Eu1 In1 Rh1 [Pnma]
functional: r2SCAN+U
Curie temperature TC: 34 K
MFA critical temperature Tc: 47 K
paramagnetic Curie–Weiss temperature: 47 K
energy span of the magnon dispersion: 5.5 meV
spin-wave stiffness: 7.9 meV Å²
exchange constant A: 0.33 pJ/m
experiment: Curie temperature = 22 K

ordered NiGa₀.₂Al₀.₈ [P4/mmm]
functional: r²SCAN
real part of the dielectric function at 633 nm: 1.6

CuZnRuO4 [Imma]
functional: r2SCAN+SOC
m_orb(Cu) for M ∥ [0.52 0 1]: 0.070 μB
m_orb(Ru) for M ∥ [0.52 0 1]: 0.037 μB
m_orb(Ru) for M ∥ b: 0.030 μB

β-NbON, Va_O defect, in equilibrium with the host's decomposition products
functional: r2SCAN with HSE06 band edges
remark: further charges may be stable
charge-state +2 formation energy (EF at the VB maximum): -2.74 eV
charge-state +1 formation energy (EF at the VB maximum): -0.56 eV
charge-state 0 formation energy (EF at the VB maximum): 1.88 eV

Al1 Pd2 Pt5 [Pbam]
functional: r²SCAN
Pd quadrupolar asymmetry parameter ηQ: 0.51

Ag3 Se2 Te1 [P2₁/m]
functional: r2SCAN+rVV10
luminous transmittance T_lum for a 10 nm thin film: 58 %

Ti2O(PO4)2 [P-1], Al on Ti's site, site 2i at 0.14 0.38 0.31, in the growth that favours it most
functional: r2SCAN with HSE06 band edges
remark: further charges may be stable
charge-state 0 formation energy (EF at the VB maximum): 1.60 eV

Ag1 Au1 Br4 [C2/c]
functional: r2SCAN+rVV10
principal EFG component Vzz at the Au site: 1.63 ×10²¹ V/m²
Au quadrupolar asymmetry parameter ηQ: 0.50
unsigned quadrupole coupling constant (QCC) of Au: 21.5 MHz
max. NQR freq. (Au): 11.2 MHz

Cl1 H2 O2 Sm1 [Pnma], at T = 300 K
functional: r²SCAN
lattice thermal conductivity along the a axis within a single 100 nm grain: 1.1 W/(m K)
intragrain lattice thermal conductivity along b for a grain size of 100 nm: 6.0 W/(m K)

Ga1 In1 O4 Zn1 [R3m], Pt_Zn defect, at the allowed chemical potentials that minimize its formation energy
functional: r2SCAN with HSE06 band edges
E_form (EF at midgap): 1.85 eV

Ir1 Sc6 Zn3 [P2₁/m], Mössbauer signal from 193Ir nuclei
functional: r²SCAN
Ir Mössbauer ΔEQ: -1.89 mm/s
principal EFG component Vzz at the Ir site: -12.0 ×10²¹ V/m²
Ir quadrupolar asymmetry parameter ηQ: 0.38

EuPt4Hg [F-43m]
functional: r²SCAN
principal EFG component Vzz at the Pt site: -21.4 ×10²¹ V/m²
Pt quadrupolar asymmetry parameter ηQ: 0.01

CsPbTa6Cl18 [P-31c]
functional: r²SCAN
ΔE_hull: 0.0 meV/atom
cohesive energy (E_coh): 4.48 eV per atom
theoretical density: 5.16 g/cm3
ΔHf (incl. SOC): -1.593 eV per atom

Ir1 Sr2 Zn7 [P-4m2]
functional: r²SCAN
principal EFG component Vzz at the Ir site: -4.65 ×10²¹ V/m²
Ir quadrupolar asymmetry parameter ηQ: 0.00

Au1 Cu2 Pt1 [Cmmm]
functional: r²SCAN
principal EFG component Vzz at the Au site: 11.0 ×10²¹ V/m²
Au quadrupolar asymmetry parameter ηQ: 0.98
unsigned quadrupole coupling constant (QCC) of Au: 146 MHz
max. NQR freq. (Au): 84.0 MHz

Ga1 Ir1 Sc1 [Pnma]
functional: r²SCAN
principal EFG component Vzz at the Ir site: 26.8 ×10²¹ V/m²
Ir quadrupolar asymmetry parameter ηQ: 0.57

Pa1 Rb2 Se4 Sn1 [P2/m]
functional: r2SCAN+rVV10
Pa spin moment magnitude (with SOC): 0.90 μB

Al2 Mg3 Se6 [R3]
functional: r2SCAN+rVV10
√⟨u²⟩ per Cartesian component for Mg at 0 K: 0.061 Å
√⟨u²⟩ per Cartesian component for Al at 0 K: 0.054 Å
√⟨u²⟩ per Cartesian component for Se at 0 K: 0.047 Å

Ca2 Cr1 N3 [P-1]
functional: r²SCAN
electron polaron mass: 2.5 m0
m_pol (holes): 4.1 m0

SiS₂ (010) (Ibam)/PbSe (100) (Fm-3m) heterojunction
functional: r2SCAN+rVV10 with HSE06 band edges
remark: this method missed its lab check
conduction band lineup (SiS₂ measured from PbSe): 1.25 eV

Cl6 Co1 Fr2 [Fm-3m]
functional: r2SCAN+U+rVV10
computed band-gap energy: 0.82 eV

Ba1 La3 O12 Ti4 [P1]
functional: r2SCAN+U
principal EFG component Vzz at the Ba site: -5.71 ×10²¹ V/m²
Ba quadrupolar asymmetry parameter ηQ: 0.18
unsigned quadrupole coupling constant (QCC) of Ba: 32.6 MHz
max. NQR freq. (Ba): 16.4 MHz

R-3 La4Ti3O12(0001) on Fm-3m PbTe(111)
functional: r2SCAN+rVV10 with HSE06 band edges
remark: this method missed its lab check
conduction band lineup (La₄Ti₃O₁₂ measured from PbTe): 1.81 eV

NdAuSn [P63/mmc], 197Au Mössbauer spectrum
functional: r²SCAN
Au Mössbauer ΔEQ: 3.32 mm/s
principal EFG component Vzz at the Au site: 31.3 ×10²¹ V/m²
Au quadrupolar asymmetry parameter ηQ: 0.00